First-principles data

r2SCAN gives YMgPt4 (F-43m) a volume per atom of 17.9 Å³ per atom. r2SCAN+rVV10 predicts that C26H46O4 (P-1) has a volume per atom of 7.7 Å³ per atom. r2SCAN gives Ta3Nb2W (Imma) a volume per atom of 17.6 Å³ per atom. r2SCAN predicts that La2Ir3Ge5 (Ibam) has a volume per atom of 18.9 Å³ per atom. r2SCAN predicts that Lu2AlSi2 (Immm) has a volume per atom of 18.9 Å³ per atom. When it is measured, the volume is 19.07 Å³/atom (diffraction). r2SCAN predicts that Ba3Pt3Zn (Cmcm) has a volume per atom of 27.2 Å³ per atom. r2SCAN gives LaAgAl5 (P4/mmm) a volume per atom of 20.4 Å³ per atom. r2SCAN gives SrCuMg(PO4)2 (P-1) a volume per atom of 11.6 Å³ per atom. r2SCAN gives Sr2Mg3In (R-3m) a volume per atom of 30.1 Å³ per atom. r2SCAN gives Na2CaTeS4 (Imma) a volume per atom of 22.6 Å³ per atom. r2SCAN gives Y2RuGaC (P4/mmm) a volume per atom of 18.9 Å³ per atom. r2SCAN predicts that Sc8OSe4S3 (R-3m) has a volume per atom of 18.2 Å³ per atom. r2SCAN+rVV10 predicts that C16H28N6O18P4Zn2 (P-1) has a volume per atom of 9.2 Å³ per atom. r2SCAN predicts that Ni3Cu2Ga (Cmmm) has a volume per atom of 11.2 Å³ per atom. r2SCAN gives Cs5Au4At (I4/m) a volume per atom of 51.4 Å³ per atom. r2SCAN+rVV10 predicts that CsRbMgBr4 (P2_1/m) has a volume per atom of 36.5 Å³ per atom. r2SCAN predicts that ZrNb2Sn (Cmcm) has a volume per atom of 20.6 Å³ per atom. r2SCAN+U gives Na3GaCr3O8 (R-3m) a volume per atom of 10.7 Å³ per atom. r2SCAN+U+rVV10 gives Co(NH3)2Cl2 (C2/m) a volume per atom of 10.6 Å³ per atom. When Co(NH3)2Cl2 (Imma) is measured, the volume is 10.76 Å³/atom (diffraction). r2SCAN predicts that Ca2Ni4GaGe3 (P-4m2) has a volume per atom of 16.1 Å³ per atom. r2SCAN gives Mg2CrGa3 (Cmcm) a volume per atom of 17.2 Å³ per atom. r2SCAN predicts that PbGaF5 (I4/m) has a volume per atom of 13.9 Å³ per atom. r2SCAN gives In5Ga4Sn2 (C2/m) a volume per atom of 24.8 Å³ per atom. r2SCAN gives La5Ru2Ag2 (Cmce) a volume per atom of 27.4 Å³ per atom. r2SCAN gives PuCoC2 (Amm2) a volume per atom of 12.3 Å³ per atom. r2SCAN predicts that EuReN3 (C2/c) has a volume per atom of 15.8 Å³ per atom. r2SCAN predicts that NbFeNi2 (I4/mmm) has a volume per atom of 12.4 Å³ per atom. r2SCAN gives SrCu9Si2 (I4_1/amd) a volume per atom of 13.7 Å³ per atom. r2SCAN+rVV10 predicts that Cs2Pd2USe4 (C2/m) has a volume per atom of 28.0 Å³ per atom. r2SCAN+rVV10 predicts that SmAuSb2 (P4/nmm) has a volume per atom of 24.5 Å³ per atom. r2SCAN gives CaHf4Pd5 (P4/mmm) a volume per atom of 19.0 Å³ per atom. r2SCAN gives RaLu2F8 (C2/m) a volume per atom of 13.9 Å³ per atom.